C7H4OCl2 (P21): theory against experiment

### Volume
| source | value | notes |
|---|---|---|
| rVV10 | 12.13 Å³/atom | calculated |
| r2SCAN+rVV10 | 12.03 Å³/atom | calculated |
| HSE06+D3 | 12.83 Å³/atom | calculated |
| r2SCAN+D3(BJ) | 12.23 Å³/atom | calculated |
| CHGNet 0.3.0+D3(BJ) (machine-learned potential) | 11.79 Å³/atom | calculated |
| vdW-DF3-opt1 | 11.75 Å³/atom | calculated |
| LDA | 11.15 Å³/atom | calculated |
| experiment | 12.56 Å³/atom | 120 K, diffraction |